First-principles data

At the PBEsol level, GeO8PbSi2 (P3m1, trigonal) shows a formation energy of -1.76 eV/atom.
According to PBE0, CdO2Zn (P3m1, trigonal) has a calculated smallest direct gap of 1.993 eV.
According to PBEsol, Al4As4GaSb (R3m, rhombohedral) has a lattice constant a of 4.075 Å, a lattice constant c of 49.94 Å, a density of 4.155 g/cm³ and a mean distance to the nearest neighbour of 2.471 Å.
According to PBEsol, O6Pb2ScTa (P4/mmm, tetragonal) (started as Pmmm) has a calculated smallest direct gap of 1.945 eV.
At the PBEsol+D3(BJ) level, In8S3Se3Te2 (P3m1, trigonal) shows a volume of 27.4 Å³/atom.
At the HSE06@PBE level, M'-O4TaY (P2/c, monoclinic) (-1.5% biaxial strain in the (001) plane) shows a calculated smallest direct gap of 6.391 eV. In experiments on unstrained O4TaY (C2/c), the band gap is 5.0 eV (transmittance).
According to PBEsol, GdFe4Al8 (I4/mmm) (-0.8% biaxial strain in the (001) plane) has a lattice constant a of 8.568 Å, a lattice constant c of 4.981 Å, a density of 5.418 g/cm³, a mean distance to the nearest neighbour of 2.555 Å, a shortest distance from Al to its first shell of neighbours of 2.490 Å and a longest distance from Al to its first shell of neighbours of 3.157 Å. Measurements on unstrained GdFe4Al8 (ThMn12 type, I4/mmm) find a = 8.75, c = 5.01 Å (X-ray diffraction).
At the r2SCAN level, C2SiTi (Cm, monoclinic) (+1.6% biaxial strain in the (001) plane, other dimensions held) shows a hole mass (harmonic mean over directions) of 0.959 m_e.
According to PBE, CNTi2 (R-3m, rhombohedral) (+2.4% uniaxial strain along [1-100]) has a mean transverse strain of -0.477 %.
At the revPBE level, NbScSe3 (R-3, rhombohedral) (remark: doubtful) shows a density of states within about 0.2 eV of the Fermi level of 0.566 states/eV per atom.
At the LDA level, Fe2MnNi (P4/mmm, tetragonal) (+2% uniaxial strain along [001]) (remark: doubtful) shows a magnetic moment of 0.54 μB/atom.
According to PBEsol, LaMg7 (P4/mmm, tetragonal) (+2% biaxial strain in the (001) plane, other dimensions held) has a mean distance to the nearest neighbour of 3.178 Å, a shortest distance from La to its first shell of neighbours of 3.321 Å and a longest distance from La to its first shell of neighbours of 3.584 Å.
At the rSCAN level, O3-NaO2Sc (R-3m, rhombohedral) (+4.5% biaxial strain in the (0001) plane) shows a volume of 12.4 Å³/atom. Measurements on unstrained NaO2Sc (R-3m) find a volume of 11.77 Å³/atom (diffraction).
At the PET-MAD-S 1.6 (machine-learned potential) level, wurtzite GaN (P63mc) shows a volume of 11.4 Å³/atom. As measured, it has a volume of 11.52 Å³/atom (diffraction).
According to PBE+D3(BJ), 3R-NbS2 (R3m, rhombohedral) has a density of states within about 0.2 eV of the Fermi level of 0.858 states/eV per atom and a mean Fermi velocity of 2.493 10⁵ m/s.
At the LDA level, layered Li2MnO3 (C2/m, monoclinic) shows a lattice constant a of 4.832 Å, a lattice constant b of 8.356 Å, a lattice constant c of 4.905 Å, a density of 4.154 g/cm³, a mean distance to the nearest neighbour of 1.914 Å and a β of the conventional cell of 109.4 °. As measured, Li2MnO3 (C2/m) has a = 4.926, b = 8.512, c = 5.022 Å (monoclinic layered, powder XRD, on the paper's own axes) and a density of 3.9 g/cm³ (monoclinic).
At the PBEsol level, rock-salt GeS (Fm-3m) shows a density of 4.577 g/cm³, a mean distance to the nearest neighbour of 2.668 Å, a lattice constant a of 5.336 Å and a mean distance from the S site to its 6 nearest neighbours of 2.668 Å. As measured, GeS (amorphous) has a density of 3.31 g/cm³ (red-brown form, specific gravity).
According to PBE, TaWN2 (Imm2) (+6.75% shear strain between [100] and [001]) has a density of states within about 0.2 eV of the Fermi level of 0.358 states/eV per atom, a mean Fermi velocity of 5.268 10⁵ m/s, an energy relative to the unstrained cell of 34.00 meV/atom and a shear stress of 15.07 GPa.
At the HSE06 level, a two-dimensional (2D) nanosheet of GeSb2Se2Te2 (+0.75% uniaxial strain along a shortest lattice vector) (remark: doubtful: the step to a band edge, which was taken from another method's bands, may not hold here) shows an ionization potential of 5.80 eV.
At the r2SCAN level, Cd4ZnS3Se2 (R3m) (+2.4% biaxial strain in the (0001) plane, other dimensions held) shows a hole mass (harmonic mean over directions) of 0.351 m_e, an energy relative to the unstrained cell of 10.34 meV/atom and a mean in-plane stress, positive in tension of 2.815 GPa.
At the WC level, HgLi4Na2Pb (P4/mmm, tetragonal) (-0.8% biaxial strain in the (001) plane) shows a density of states within about 0.2 eV of the Fermi level of 0.432 states/eV per atom.
At the PBE level, a two-dimensional (2D) nanosheet of Mo4S6SeTe (remark: doubtful) shows an electron affinity of 4.34 eV.
At the PBEsol level, PbAl2ZrO6 (R32) shows an electron effective mass of 1.34 m_e.
According to LDA, O6Pb2TiZr (Pmm2, orthorhombic) (-2.25% biaxial strain in the (100) plane) has an electron effective mass of 0.29 m_e.
At the PET-OMat-S (machine-learned potential) level, GeNi3PtSi3 (Pm, monoclinic) shows a lowest optical phonon at the zone centre (negative if imaginary) of 100.6 cm⁻¹.
According to PBE0@PBE, Cl2CsK (R-3m, rhombohedral) (-0.5% biaxial strain in the (0001) plane) has a calculated smallest direct gap of 7.130 eV.
At the PBEsol level, VSnSe4 (P-3m1) (+2% uniaxial strain along [11-20]) shows a magnetic moment of 0.19 μB/atom.
At the PBEsol level, Au2Zr (I4/mmm, tetragonal) (on the lattice of TiAu2) shows a density of states within about 0.2 eV of the Fermi level of 0.464 states/eV per atom, a mean Fermi velocity of 2.566 10⁵ m/s, a Drude plasma energy (mean over directions) of 2.519 eV, a Drude plasma energy (in the basal plane) of 2.725 eV, a Drude plasma energy (along c) of 2.047 eV and a resistivity times mean free path, ρλ (mean over directions) of 31.76 10⁻¹⁶ Ω m².
According to PBEsol, CSnW3 (Pm-3m, cubic) has a volume of 14.7 Å³/atom.
According to HSE06, beta-CSi (+2.4% uniaxial strain along [110]) has a calculated smallest direct gap of 5.787 eV. As measured, unstrained CSi (cubic, F-43m) has a smallest direct gap of 6.0 eV (300 K).
At the PBE0 level, Si5Sn (P3m1, trigonal) (+1% biaxial strain in the (0001) plane, other dimensions held) shows a calculated band gap of 1.57 eV.
At the PET-OMat-S (machine-learned potential) level, MoN2W (P3m1, trigonal) (P3m1 order with 12% unlike pairs) shows a formation energy of -0.37 eV/atom.